Calculated properties

compound & symmetry & case & functional & theoretical E$_g$ [eV] & lab value \\
\hline
Hf$_2$VW & #225 & with the lattice vectors of Nb$_2$VW & PBEsol & 0.00 & - \\
AgLi$_2$LaP$_2$ & #164 & under uniaxial strain of +1.5% in the [0001] direction & PBEsol & 0.23 & - \\
CdGa2Se4 & P-42m & - & LDA & 0.94 & CdGa2Se4 (I-4): band gap = 2.43 eV \\
tetragonal barium metaplumbate & #140 & - & HSE06 & 0.37 & - \\
CoNiCuSn2 & P3m1 & +1% biaxial strain in the (11-20) plane & PBEsol & 0.00 & - \\
trifluorosilane & #36 & - & rVV10 & 8.07 & - \\
Cu2Al2SeSTe2 & C2 & -1.5% uniaxial strain along [010] & HSE06 & 1.82 & - \\
Ba2GaTaO6 & Fm-3m & on the lattice of Ba2InTaO6 & HSE06 & 4.92 & - \\
Al$_3$P$_2$As & #119 & - & HSE06 & 2.18 & - \\
BN & P-6m2 & - & HSE06 & 5.67 & optical gap = 6.04 eV (deep-UV cryogenic micro-photoluminescence of the exciton) \\
lonsdaleite silicon & - & - & GW (G₀W₀@r2SCAN) & 1.04 & band gap = 1.2 eV (4-layer polytype, optical transmission) \\
YAg$_2$Zn$_2$ & #139 & +2.4% (110) biaxial strain, out-of-plane dimension fixed & HSE06 & 0.00 & - \\
BaSrAuAs & #216 & - & PBEsol & 0.44 & - \\
K$_3$GeSe$_3$ & #12 & -3.6% isotropic strain within the (010) plane & r2SCAN0 & 3.78 & - \\
Janus SnSSe & P3m1 & +2% uniaxial strain along [11-20] & HSE06+D3(BJ) & 1.55 & SnSSe (alloy, P-3m1): band gap = 1.59 eV (nanostructure, diffuse reflectance) \\
Ca$_3$AlO & #221 & uniaxial [110] strain of +1%, laterally clamped & PBEsol & 0.00 & - \\
LaYZnAl & #44 & - & AM05 & 0.00 & - \\
rutile tin dioxide & - & +3% isotropic strain within the (100) plane & PBEsol & 0.60 & unstrained SnO2 (rutile, P42/mnm): band gap = 3.54 eV (298 K, direct) \\
Ba$_2$ZnSbO$_6$ & #225 & - & r2SCAN+D3(BJ) & 0.00 & - \\
SrCrF6 & R-3m & - & PBEsol+SOC & 0.00 & - \\
Ba$_2$Ag$_2$SeTeF$_2$ & #99 & - & WC & 1.16 & - \\
Hf$_2$ZrS$_4$Te$_2$ & #156 & external pressure of 4 GPa & SCAN+rVV10 & 0.00 & - \\
MoV2N & P4/nmm & - & HSE06 & 0.00 & - \\
PdCoO$_2$ delafossite & - & under uniaxial strain of +0.5% in the [0001] direction & WC & 0.00 & unstrained PdCoO2 (delafossite, R-3m): band gap = 0 eV (metallic, no gap) \\
SrZrSeO$_6$ & #149 & - & HSE12s & 4.16 & - \\
ordered Mg$_{0.4}$Cd$_{0.4}$Zn$_{0.2}$Te & #160 & under +2.25% shear between [0001] and [1$\bar{1}$00] & HSE06 & 2.03 & - \\
aluminum thiophosphate & #82 & -3% (001) biaxial strain, out-of-plane dimension fixed & M11 & 8.15 & - \\
Ti$_6$Mo$_2$CuNi$_3$ & #107 & - & r2SCAN+rVV10 & 0.00 & - \\
ordered GaAlTe$_{0.5}$Se$_{2.5}$ & #8 & - & HSE06+D3(BJ) & 1.76 & - \\
Sc$_3$Au$_2$Pt & #123 & - & r²SCAN & 0.00 & - \\
InAl3AsP3 & R3m & - & r²SCAN & 1.56 & - \\
TiAlSe & #129 & - & PBEsol & 0.00 & - \\